Computed values

| Formula | Space group | System | Theory | Remark | WF [eV] | expt. |
|---|---|---|---|---|---|---|
| VC | - | (001) film, t ≈ 8 Å, outermost V atoms replaced with W | PBEsol | - | 4.49 | - |
| RuSbS | P21/c | (001) surface, 8.6 Å film | PBEsol | - | 4.66 | - |
| CoPt | - | (110) film, about 11 Å thick, with Al for the outermost Pt | PBE | - | 4.33 | - |
| rutile-type PdF2 | P42/mnm | (001) surface, 3.5 Å film | PBEsol | doubtful | 5.50 | - |
| Pr (0001) surface | P6_3/mmc | 8.3-Å-thick slab | PBEsol | - | 3.43 | Pr (hexagonal, P63/mmc): work function = 2.7 eV (photoelectric) |
| TaN (10-10) surface | P6_3/mmc | 5.1-Å-thick slab | PBE | - | 4.46 | TaN (phase not stated): work function = 4.3 eV (film, approximate, gate metal) |
| NiFe | - | (001) film, thickness ≈ 9 Å, indexed as {110} in the underlying cubic cell | LDA | - | 4.63 | - |
| NbMo5 (010) surface | Cmmm | 6.7-Å-thick slab | PBEsol | - | 4.81 | - |
| C11b TaNi2 (001) surface | - | 15.6-Å-thick slab | PBE | - | 5.05 | - |
| WTiC2 (10-10) surface | R-3m | 3.5-Å-thick slab | PBEsol | - | 3.91 | - |
| NiCuAl2 (110) surface | P4/mmm | 8.2-Å-thick slab | PBEsol | - | 4.54 | - |
| Cu3Al2 | - | (001) film, about 10 Å thick ({103} on the underlying tetragonal axes), with In for the outermost Al | PBEsol | - | 4.13 | - |
| ordered TiSi0.5Ge0.5 | - | (100) film, thickness: approx. 7 Å, indexing: ordered cell, substitution: V for outermost Ti | LDA | - | 4.62 | - |
| Fe (111) surface | Fm-3m | 9.8-Å-thick slab | LDA | doubtful | 5.29 | Fe (bcc, Im-3m): work function = 4.81 eV (single crystal, (111) face, photoemission) |
| W2MoGeSi5 | Cm | (010) surface, 9.1 Å film | r2SCAN | - | 4.31 | - |
| NiAs-type MnSb (10-10) surface | P6_3/mmc | 14.2-Å-thick slab | PBEsol | - | 4.61 | - |
| ordered Hf0.5Ti0.5Si (010) surface | P2_1/m | 5.5-Å-thick slab | PBE | - | 4.03 | - |
| MoSi3C4 (11-20) surface | P3m1 | 7.7-Å-thick slab | PBEsol | - | 4.77 | - |
| PdSe2 | Pa-3 | (001) surface, 12.5 Å film | r2SCAN | - | 5.06 | PdSe2 (puckered pentagonal layered, Pbca): work function = 4.88 eV (film, 20 layers, Kelvin probe force microscopy) |
| PtGa4 (110) surface | Ccce | 10.1-Å-thick slab | r2SCAN | - | 4.18 | - |
| CdIn | P4/nmm | (110) surface, 8.9 Å film | PBE+D3 | - | 3.97 | - |
| ordered GaP0.5As0.5 (001) surface | C2/m | 13.6-Å-thick slab | SCAN | - | 5.16 | - |
| SrCu2Ge2 (100) surface | I4/mmm | 8.4-Å-thick slab | PBEsol | - | 3.98 | - |
| Co3Cu (100) surface | I4/mmm | 3.5-Å-thick slab | PBEsol | - | 4.79 | - |